With r2SCAN+D3(BJ), we obtain for trigonal InAl3Sb4 [P3m1] (+3% biaxial strain in the (11-20) plane) a calculated min. direct gap of 0.709 eV.
Calculations on ZnZr3 [Pmm2] with DFT (PBEsol) yield a calculated band-gap energy of 0.00 eV.
Calculations on rhombohedral PbCdSe2 [R-3m] (+2% uniaxial strain along [0001]) with DFT (PBEsol) yield a lowest optical-branch frequency at the BZ center (negative for an imaginary mode) of 61.42 cm^-1, an average κL at 300 K of 1.315 W m-1 K-1, a κL perpendicular to c at 300 K of 1.244 W m-1 K-1, a c-axis lattice thermal conductivity at 300 K of 1.456 W m-1 K-1 and a Tr(κL)/3 at 300 K with zero isotopic mass variance of 1.318 W m-1 K-1.
Calculations on hexagonal ZnO [P63mc] (+0.5% biaxial strain in the (11-20) plane) with r2SCAN0 yield a V/N of 11.7 Å^3/atom.
With r2SCAN meta-GGA, we obtain for orthorhombic AlBN2 [Pmn21] (+1% biaxial strain in the (100) plane) an a of 2.817 Å, a lattice parameter b of 5.067 Å, a cell length c of 4.563 Å, a ρ_calc of 3.356 g/cm³, a nearest-neighbor distance averaged over all atoms of 1.649 Å and a smallest first-neighbour distance of nitrogen of 1.557 Å.
Calculations on M-YTaO4 (at 3 GPa) with r2SCAN+SOC yield a calculated band-gap energy of 4.66 eV. When YTaO4 (C2/c) at ambient pressure is measured, the optical gap is 5.0 eV (single crystal, absorption edge from Tauc plots of polarized transmittance).
With HSE06 hybrid DFT, we obtain for orthorhombic Ag2GeTe2S [Cmc21] an E_f of -0.17 eV per atom.
With AM05, we obtain for Fe2IrZn [P4/mmm] a magnetic moment per atom of 1.50 Bohr magnetons per atom.
Calculations on cubic MgCd3O4 [P-43m] (+0.75% uniaxial strain along [110]) with r2SCAN meta-GGA yield a lowest optical-branch frequency at the BZ center (negative for an imaginary mode) of 78.69 cm^-1.
With DFT (PBEsol), we obtain for orthorhombic NbAu [Pmma] a bulk modulus of 203 GPa.
With DFT (PBEsol), we obtain for rock-salt YN (+1.5% biaxial strain in the (001) plane) (remark: without LO-TO splitting) an ω_max(Γ) of 238 cm^-1.
Calculations on tetragonal Ca2CdZnTe4 [I-4] with PET-OMAD-S (machine-learned potential) yield a Hill-averaged shear modulus GH of 5.60 GPa, a polycrystalline Young's modulus (Hill) of 15.91 GPa, a C11 of 44.32 GPa, a C12 of 31.29 GPa, a C13 of 30.18 GPa and a C33 of 31.94 GPa.
Calculations on tetragonal HfCo2Al [I4/mmm] with mBEEF yield a calculated band-gap energy of 0.00 eV.
Calculations on rhombohedral Pb2SnCl6 [R-3m] (on the lattice of Pb2SnBr6) with vdW-DF3-opt1 (remark: doubtful: a control may not isolate what it is meant to, or may not be quite as described) yield a calculated min. direct gap of 2.717 eV.
Calculations on Nb2Mo4IrGa [Pm] with PET-OMAD-S (machine-learned potential) yield a lowest optical-branch frequency at the BZ center (negative for an imaginary mode) of 100.7 cm^-1.
Calculations on tetragonal Fe3Ni4Ge [P4/mmm] (at 8 GPa) with DFT (PBEsol) (remark: without LO-TO splitting) yield an ω_max(Γ) of 318 cm^-1.
Calculations on La4SeS3At4 [Cm] with HSE06+D3(BJ) yield a bulk modulus of 31 GPa.
With DFT-LDA, we obtain for monoclinic Na4AuIBrCl [P2/m] (+0.8% uniaxial strain along [001]) a total energy per atom referenced to zero strain of 0.127 meV atom⁻¹ and a uniaxial tensile stress (negative in compression) of 0.207 GPa.
With r2SCAN meta-GGA, we obtain for orthorhombic NbTa2W3 [Cmm2] an e-ph coupling constant of 0.528 and an electron mean free path at 300 K of 7.767 nm.
Calculations on SrPt3Cu2 [P6/mmm] with r2SCAN meta-GGA yield a resistivity ρ at 300 K of 19.9 uOhm cm.
Calculations on Ru2CuPtO8 [Immm] (-1% biaxial strain in the (100) plane) with r2SCAN meta-GGA yield an average DOS within approximately ±0.4 eV of the Fermi level of 0.581 states/eV per atom, a total energy per atom referenced to zero strain of 2.114 meV atom⁻¹ and an average of the two in-plane principal stresses (tension taken as positive) of -3.385 GPa.
Calculations on trigonal HfNbZnC [P-3m1] with SevenNet-l3i5 (machine-learned potential) (remark: without LO-TO splitting) yield an ω_max(Γ) of 523 cm^-1.
With r2SCAN meta-GGA, we obtain for monoclinic Ca4LaYN4 [P2/m] an average DOS within approximately ±0.4 eV of the Fermi level of 0.159 states/eV per atom, a highest zone-center phonon frequency of the computed cell of 532.2 cm^-1 and an energy relative to the composition-weighted average of Ca2LaN2 and Ca2YN2 in their R-3m forms of 16.31 meV atom⁻¹.
With PET-OMat-S (machine-learned potential), we obtain for tetragonal SrCoSi6 [P4/mmm] a bulk modulus of 89 GPa.
With HSE06 hybrid DFT, we obtain for cubic PbS2 [Fd-3m] a V/N of 26.2 Å^3/atom.
With r2SCAN meta-GGA, we obtain for LaAuTe2 [C2/m] (remark: doubtful) a ⟨ε∞⟩ of 9.808 and an orientationally averaged refractive index in the long-wavelength limit of 3.132.
With SevenNet-l3i5 (machine-learned potential), we obtain for tetragonal La2Rh4NiPtB2 [I4/mmm] an E_f of -0.68 eV per atom.
Calculations on TiGe [P213] with DFT (PBEsol) yield a ρ_calc of 6.291 g/cm³, a nearest-neighbor distance averaged over all atoms of 2.609 Å, an a of 5.029 Å and an average of the 13 shortest interatomic distances from the Ti site of 2.878 Å. When TiGe (orthorhombic, Pmm2) is measured, the density is 5.86 g/cm³.
Calculations on monoclinic Cs4AuHCl2 [P2/m] with PET-MAD-S 1.6 (machine-learned potential) yield a V/N of 41.7 Å^3/atom.
With r2SCAN meta-GGA, we obtain for tetragonal KNa2SbO4 [I-42m] (on the lattice of RbNa2SbO4) a static k value of 7.5.
With r2SCAN meta-GGA, we obtain for orthorhombic VRh2Pt [Ama2] a V/N of 13.8 Å^3/atom.
With MACE-MPA-0 (machine-learned potential), we obtain for orthorhombic TiNbC2 [Pmm2] (remark: doubtful: the cell is unstable against strain in DFT) a Hill-averaged shear modulus GH of 50.40 GPa, a polycrystalline Young's modulus (Hill) of 142.8 GPa, a Voigt-Reuss-Hill Poisson ratio ν_VRH of 0.416, a polycrystalline longitudinal sound velocity of 7.641 km/s, a transverse sound velocity vt of the polycrystalline aggregate of 2.890 km/s and a Debye temperature ΘD from the average sound velocity of 434.6 K.